Computed values

| formula | space group | observed | functional | result |
|---|---|---|---|---|
| LaRhAl6 | P4/mmm | - | DFT-r2SCAN | shortest Al–Al bond length 2.51 angstrom; minimum Rh–Al interatomic distance 2.53 angstrom; minimum La–Al interatomic distance 3.28 angstrom |
| AuRb6I2Br3 | C2/m, monoclinic | - | r²SCAN+rVV10 shifted to the HSE06 gap | long-wavelength index of refraction 1.73; optical permittivity ε_opt 3.01; refractive index at a wavelength of 589 nm 1.79; Δn (long-wavelength limit) 0.004; optical birefringence at 589 nm 0.008; Abbe number (ν_d) 18 |
| Pb2Sr3Ra | Pmc2_1, orthorhombic | - | DFT-r2SCAN | V/N 42.0 A^3/atom |
| Ga5AgSe4S4 | P-42m, tetragonal | - | DFT-r2SCAN | electron DOS mass m_de 0.22 m_e; effective conduction band density of states (300 K) 2.5e+18 cm^-3; energy separation to the next conduction band 0.89 eV; m_h 0.94 m_e; m_dh* 3.2 m_e; effective density of states in the valence band at 300 K 1.4e+20 cm^-3 |
| Sn3AgRh4La2 | P-4m2, tetragonal | - | DFT-r2SCAN | Im ε_inter at ħω = 3 eV 9.7; Im ε_inter at ħω = 5 eV 5.5 |
| RuRb3O5 | P3_121, trigonal | - | DFT-r2SCAN | ⟨q_Bader⟩(Rb) 0.87 e; ⟨q_Bader⟩(Ru) 2.29 e; ⟨q_Bader⟩(O) -0.98 e |
| Mn2Ga3 | P-3m1 | - | DFT-r2SCAN | V/N 16.0 A^3/atom |
| C6H10N2O2 | P-1, triclinic | - | r²SCAN+rVV10 | ⟨q_Bader⟩(C) 0.63 e; ⟨q_Bader⟩(H) 0.14 e; ⟨q_Bader⟩(O) -1.27 e; ⟨q_Bader⟩(N) -1.32 e |
| RbSrBiCl6 | P-31c | - | r²SCAN+rVV10 | electron DOS mass m_de 4.8 m_e; effective conduction band density of states (300 K) 2.7e+20 cm^-3; energy separation to the next conduction band 0.00 eV; m_h 25 m_e; m_dh* 18 m_e; effective density of states in the valence band at 300 K 1.9e+21 cm^-3 |
| GaSO4F | P-1, triclinic | - | r²SCAN shifted to the HSE06 gap | threshold energy for direct absorption of 1 per micrometer 7.34 eV; computed energy difference ΔE (absorption onset minus band gap) 0.78 eV; threshold energy for direct absorption of 10 per micrometer 8.19 eV; direct-transition absorption coefficient α(589 nm) 0.00 per μm; ideal solar conversion efficiency of a 0.5 micron thick PV cell without phonon-assisted absorption 0.0 % |
| argyrodite Cu8SiSe6 | Pmn2_1, orthorhombic | volume = 17.93 Å³/atom (diffraction) | DFT-r2SCAN | V/N 17.7 A^3/atom |
| Fe2Sb3 | R-3c, rhombohedral | - | DFT-r2SCAN | magnitude of the Fe spin magnetic moment with spin-orbit coupling 2.46 Bohr magnetons |
| Ga2Pt3Pd2 | C2/m, monoclinic | - | DFT-r2SCAN | zz component of the Pd electric-field-gradient tensor in its principal axis system 2.40 ×10²¹ V/m²; electric field gradient asymmetry η at the palladium nucleus 0.31; unsigned quadrupole coupling constant (QCC) of Pd 38.4 MHz; highest-frequency Pd NQR line 11.3 MHz; zz component of the Ga electric-field-gradient tensor in its principal axis system 4.93 ×10²¹ V/m²; electric field gradient asymmetry η at the gallium nucleus 0.50 |
| PtPdYCa | Amm2, orthorhombic | - | DFT-r2SCAN | avg. Bader vol. (Ca) 13.5 Å3; avg. Bader vol. (Y) 16.2 Å3; avg. Bader vol. (Pd) 28.8 Å3; avg. Bader vol. (Pt) 31.5 Å3 |
| ZrEr2S5 | Pnma, orthorhombic | - | DFT-r2SCAN | avg. Bader vol. (Er) 14.6 Å3; avg. Bader vol. (Zr) 12.2 Å3; avg. Bader vol. (S) 23.7 Å3 |
| RhNaF6 | C2/m, monoclinic | - | DFT-HSE06 | computed direct band gap 1.95 eV |
| TcLi5O6 | C2/m, monoclinic | - | DFT-HSE06 | computed energy gap 2.58 eV |
| PuBa2RbO6 | P2_1/c, monoclinic | - | r²SCAN+U | avg. Bader vol. (Rb) 24.0 Å3; avg. Bader vol. (Ba) 25.5 Å3; avg. Bader vol. (Pu) 13.0 Å3; avg. Bader vol. (O) 16.2 Å3 |
| BaAgAl2Sn | I4mm | - | DFT-r2SCAN | Sn 5s PDOS per atom integrated over occupied states 1.4; occupied Sn 5s band center relative to the Fermi level -7.46 eV; Sn 5p PDOS per atom integrated over occupied states 3.2; occupied Sn 5p band center relative to the Fermi level -2.64 eV |
| MnRb2Cl5 | I4mm, tetragonal | - | r²SCAN+U+rVV10 | V/N 29.6 A^3/atom |
| Al3CuRh2Hf3 | P-62m, hexagonal | - | DFT-r2SCAN | single-crystal elastic constant C11 258 GPa; single-crystal elastic constant C12 98.9 GPa; single-crystal elastic constant C13 132 GPa; single-crystal elastic constant C33 199 GPa; single-crystal elastic constant C44 107 GPa |
| AgLi2Sb | F-43m, cubic | - | DFT-r2SCAN | single-crystal elastic constant C11 59.5 GPa; single-crystal elastic constant C12 45.8 GPa; single-crystal elastic constant C44 52.1 GPa |
| Mn2Na2GeS6 | C2/m, monoclinic | - | DFT-HSE06 | computed energy gap 1.82 eV |
| ordered Ba0.1875Sr0.75Ca0.0625 | P4/mmm, tetragonal | - | DFT-r2SCAN | zz component of the Ca electric-field-gradient tensor in its principal axis system -0.08 ×10²¹ V/m²; electric field gradient asymmetry η at the calcium nucleus 0.00; unsigned quadrupole coupling constant (QCC) of Ca 0.075 MHz; highest-frequency Ca NQR line 0.016 MHz |